Simulation summary

CdTiPt6 [P4/mmm] by PET-OMat-S (machine-learned potential) → wavenumber of the lowest-lying optical phonon at the Brillouin zone centre (negative if imaginary) 72.48 cm⁻¹
W2ZrS5Te [P3m1] by rVV10 → E_f -0.87 eV atom⁻¹
PuIn2 [P6/mmm] by rMS-RPBEl (remark: not the ground state) → mean atomic volume 25.1 A^3/atom
Ca3HfGeO7 [I4mm] by DFT-r2SCAN → directional harmonic mean hole mass ⟨1/mh*⟩⁻¹ 1.341 m_0
H2Mn2O3 [P-3m1], using the H2Zn2O3 cell parameters by DFT (LDA) → DOS within ~0.2 eV of EF 0.461 states/eV per atom, spin polarization near the Fermi level 50.00 %, maximum local spin moment 4.071 Bohr magnetons
Sr2HgPAs [Cmc21] by mBEEF → mean atomic volume 28.2 A^3/atom
PtTa2Te5Se [Cm] by rVV10 → E_f -0.30 eV atom⁻¹
SrLiZnAs2 [I-4m2], using the SrPdZnAs2 cell parameters by DFT-r2SCAN → DOS within ~0.2 eV of EF 0.396 states/eV per atom
LiNbS3 [Amm2] by PET-OMAD-S (machine-learned potential) → mean atomic volume 22.7 A^3/atom
CaCrO2 [P4/mmm], using the CaCuO2 cell parameters by DFT-r2SCAN → magnetization M 0.79 μB per atom
AgInGa5 [P4/mmm], +2.4% equibiaxial strain in (110) by DFT (LDA) → theoretical band gap 0.00 eV
Nb2W2CN2 [Imm2] by SevenNet-0 (machine-learned potential) → mean atomic volume 11.9 A^3/atom
hcp lutecium, ε_[11-20] = -1.5%, uniaxial by DFT-r2SCAN → mean atomic volume 28.8 A^3/atom; vs observed: unstrained Lu (P63/mmc): volume = 29.50 Å³/atom (diffraction)
LaHfP2 [R-3m] by DFT-PBEsol → mean atomic volume 21.3 A^3/atom
FeNi3Cu4 [I4/mmm], at 15 GPa by GAM → magnetization M 0.48 μB per atom
Al5SiS4 [I4/m] by HSEsol → DOS within ~0.2 eV of EF 0.210 states/eV per atom
TaNbNiAl [F-43m], using the TaMoNiAl cell parameters by DFT-HSE06 → magnetization M 0.00 μB per atom
MnPd4 [P-1], ε_[010] = +0.5%, uniaxial by DFT-PBEsol → DOS within ~0.4 eV of EF 1.088 states/eV per atom, maximum local spin moment 3.813 Bohr magnetons, strain-induced change in total energy 0.195 meV/atom, σ (uniaxial, tension positive) 0.878 GPa
tellurium [Pm-3m], P = 1.5 GPa by GW (G0W0@PBEsol) → theoretical band gap 0.00 eV; vs observed: Te (hexagonal, P3121) at ambient pressure: band gap = 0.33 eV
FeGe2 [I4/mcm] by DFT (LDA) → magnetization M 0.32 μB per atom
Fe3CoMnNi [P4mm], +0.8% equibiaxial strain in (001) by optB86b-vdW → magnetization M 1.79 μB per atom
Cd3CaO4 [Cmmm], (001) biaxial strain, ε∥ = +1%, ε⊥ = 0 by TASK → theoretical band gap 1.44 eV
RbTlZn2P2 [P-3m1] by DFT-HSE06 → theoretical band gap 1.12 eV
Y3AlO6 [R3], P = 9 GPa by DFT-r2SCAN → unit cell dimension a 5.485 Å, lattice parameter c 13.72 Å, crystal density 5.431 g cm⁻³, average distance from each atom to its closest neighbor 1.993 Å